When unstrained TaP (non-centrosymmetric body-centred tetragonal (NbAs type), I41md) is measured, the highest zone-centre phonon is 410.9 cm⁻¹ (single crystal, 300 K, polarized micro-Raman). With DFT-PBEsol, we obtain for tantalum phosphide (TaP) (I4_1md) (uniaxial strain ε = -0.8% along [100]) (remark: without LO-TO splitting) a maximum zone-center phonon frequency (no LO-TO splitting) of 410 cm⁻¹.